- MgZnSe2 (space group R3m): AM05 calculated smallest direct gap 1.618 eV
- MgHgZnTe3 (space group P3m1, No. 156), -4.5% (0001) biaxial strain, out-of-plane dimension fixed: PBE0@PBE calculated smallest direct gap 1.947 eV
- YScInN3 (space group I4mm, No. 107): GW (G0W0@PBEsol) calculated smallest direct gap 1.522 eV
- zinc-blende Si0.5Ge0.5: GW (G0W0@PBE) calculated smallest direct gap 2.543 eV
- MgSn5O6 (space group Cm, No. 8), +2.4% uniaxial strain parallel to [010]: HSE06+D3(BJ) calculated smallest direct gap 2.446 eV
- Ag2Li2Ta3NbO12 (space group R3, No. 146): rSCAN calculated smallest direct gap 2.344 eV
- ScInAl2O6 (space group R3, No. 146), +2% (11-20) biaxial strain, out-of-plane dimension fixed: HSE06 calculated smallest direct gap 5.141 eV
- HfZr2TiO8 (space group I-4), +1% uniaxial strain along [001]: revTPSS calculated smallest direct gap 3.648 eV
- SnZnO2 (space group P4mm, No. 99), 4 GPa: r2SCAN+D3(BJ) calculated smallest direct gap 1.671 eV
- Mo2Se3Te (space group P3m1), +1.6% biaxial strain in the (0001) plane: GGA-PBE calculated smallest direct gap 0.957 eV [observed: Mo2Se3Te (alloy, P63/mmc): optical gap 1.42 eV (1 layer, photoluminescence peak)]
- ordered Ge1.5Si1.5N4 (space group P-6, No. 174), +1.5% (0001) biaxial strain, out-of-plane dimension fixed: optB88-vdW calculated smallest direct gap 2.640 eV
- Cs5RbBr6 (space group P2/m, No. 10), uniaxially strained by -2.4% along [100], zero transverse strain: PW91 calculated smallest direct gap 4.450 eV
- Al3Ga2As3Sb2 (space group R3m): HSEsol calculated smallest direct gap 0.515 eV
- AsSbSTe2, ultrathin sheet: r2SCAN+D3(BJ) (remark: doubtful: the k-points may have missed a band edge, or a crossing of bands) calculated smallest direct gap 1.175 eV
- Al2Se2ClBr (space group Pmm2, No. 25), -1.2% (001) biaxial strain: PBE0 calculated smallest direct gap 2.925 eV
- ZnTe (space group P6422): GW (G0W0@PBE) calculated smallest direct gap 0.659 eV [observed: ZnTe (F-43m): band gap 2.26 eV (bulk)]
- In2GaAlO6 (space group Cm, No. 8), +2% (001) biaxial strain: LAK calculated smallest direct gap 2.425 eV
- SnSi3 (space group R3m), +1.5% biaxial strain in the (0001) plane: HSE06 calculated smallest direct gap 0.489 eV
- rock-salt ZnO (space group Fm-3m), +4.5% biaxial strain in the (001) plane: HSE06@PBE calculated smallest direct gap 3.018 eV [observed: unstrained ZnO (wurtzite, P63mc): band gap 3.2 eV]
- ScAl3N4 (space group Pm-3m), at 8 GPa: PBE0 calculated smallest direct gap 4.112 eV
- GeSc2Te4, ultrathin sheet: HSE06 calculated smallest direct gap 1.662 eV
- ordered ZrS0.5Se1.5, ultrathin sheet: LDA calculated smallest direct gap 0.376 eV
- Ba2TiSnO6 (space group Fm-3m, No. 225), 9 GPa: PBE0 calculated smallest direct gap 5.627 eV
- Na2NiO2 (space group Immm), +3% uniaxial strain along [100]: GGA-PBE calculated smallest direct gap 1.075 eV